Simulation summary

r2SCAN gives HfGe2N4 (I-42d) (remark: doubtful: the cell and its end members may not have kept one structure) an energy of mixing from Hf3N4 and Ge3N4 in the I-43d structure of 72.85 meV/atom.
HSE06 predicts that Ga3AlAsSb2P (Pm) has a volume of 25.1 Å³/atom.
HSE12s predicts that Si5C2Ge3 (R3m) (at 4 GPa) has a calculated band gap of 0.00 eV.
GAM gives Li3O4Ta (I-42m, tetragonal) a static dielectric constant of 6.4.
HSE06 predicts that PbSeTeZn (Cc, monoclinic) (fixed CdZnSeTe cell) has a calculated smallest direct gap of 1.688 eV.
PET-OMat-S (machine-learned potential) gives AuSbSr2 (Amm2, orthorhombic) an elastic Debye temperature of 173.8 K.
r2SCAN gives Hg3Se2Te2Zn (Amm2, orthorhombic) a lattice constant a of 4.406 Å, a lattice constant b of 8.897 Å, a lattice constant c of 12.51 Å, a density of 7.319 g/cm³, a mean distance to the nearest neighbour of 2.642 Å and a mean distance from Se to its 4 nearest neighbours of 2.657 Å.
PET-OMat-S (machine-learned potential) predicts that YVO4 (I41/amd) has a mean lattice thermal conductivity at 300 K of 7.013 W/(m K), a lattice thermal conductivity across the c axis at 300 K of 5.859 W/(m K), a lattice thermal conductivity along the c axis at 300 K of 9.322 W/(m K) and a mean lattice thermal conductivity at 300 K with a single isotope of each element of 7.024 W/(m K). Measurements on it find a thermal conductivity of 7 W/(m K) (single crystal, along a, undoped, approximate literature average), a thermal conductivity of 8.9 W/(m K) (in the basal plane, 295 K, quasi-one-dimensional flash method) and a thermal conductivity of 9.5 W/(m K) (single crystal, along c, undoped, approximate literature average).
r2SCAN gives SiZn2 (Fm-3m, cubic) (biaxial ε∥ = +2%, (001) plane) a calculated band gap of 0.00 eV.
MACE-MPA-0 (machine-learned potential) predicts that AsGaO2S (P4mm, tetragonal) has a volume of 14.4 Å³/atom.
PBEsol gives NaLuPo2 (R-3m) (+2.4% uniaxial strain along [11-20], other dimensions held) (remark: doubtful) a static dielectric constant of 18.8.
rSCAN predicts that IrLaSc (P4/nmm, tetragonal) has a density of states within about 0.2 eV of the Fermi level of 1.099 states/eV per atom.
HSE06 gives Ca2ZnSn (P4/mmm) a lowest optical phonon at the zone centre (negative if imaginary) of 37.20 cm⁻¹.
HSE06 gives AgAuNi2 (Fm-3m, cubic) (remark: doubtful) a formation energy of 0.27 eV/atom.
r2SCAN predicts that MgO4Se (I-4, tetragonal) (biaxial ε∥ = +0.75%, (001) plane) has a lattice constant a of 5.408 Å, a lattice constant c of 7.644 Å, a density of 2.485 g/cm³, a mean distance to the nearest neighbour of 1.688 Å, a shortest distance from O to its first shell of neighbours of 1.637 Å and a longest distance from O to its first shell of neighbours of 1.637 Å.
r2SCAN predicts that Ge2Ru (C2/m, monoclinic) (+0.5% [100] uniaxial strain) has a lowest optical phonon at the zone centre (negative if imaginary) of 123.1 cm⁻¹.
r2SCAN gives BLaN2 (R-3m, rhombohedral) (under biaxial strain of -2.25% in the (10-10) plane, other dimensions fixed) a calculated smallest direct gap of 3.592 eV.
HSE06 predicts that As2In5Sb3 (R3m, rhombohedral) has a calculated band gap of 0.00 eV. As measured, InAs0.4Sb0.6 (alloy, F-43m) has an optical gap of 0.1 eV (298 K, approximate composition of gap minimum; may be raised by Moss-Burstein shift, optical absorption).
r2SCANh gives Li2O (Fm-3m) (+2.4% biaxial strain in the (110) plane) a calculated smallest direct gap of 6.676 eV.
HSE06 predicts that AgF2H (P63/mmc, hexagonal) (applied [1-100]–[0001] shear of +1.5%) has a calculated smallest direct gap of 3.596 eV.
optB86b-vdW predicts that PbPdS4 (C2/m, monoclinic) has a density of states within about 0.2 eV of the Fermi level of 0.070 states/eV per atom.
PBEsol predicts that GaTi2Zn (P4/mmm, tetragonal) has a lowest optical phonon at the zone centre (negative if imaginary) of 134.7 cm⁻¹, a resistivity from phonons at 300 K (in the basal plane) of 17.31 μΩ cm, a resistivity from phonons at 300 K (along c) of 41.86 μΩ cm, an electron-phonon coupling constant λ of 0.336 and an electrons' mean free path at 300 K of 5.501 nm.
rev-vdW-DF2 gives Ga2NP (P4/mmm, tetragonal) (biaxial ε∥ = +1.2%, (001) plane) a density of states within about 0.2 eV of the Fermi level of 0.477 states/eV per atom, a mean Fermi velocity of 5.116 10⁵ m/s, an energy relative to the unstrained cell of 2.991 meV/atom and a mean in-plane stress, positive in tension of 2.823 GPa.
PET-OMat-S (machine-learned potential) gives Mo2Ta5 (R-3m, rhombohedral) a bulk modulus of 205 GPa.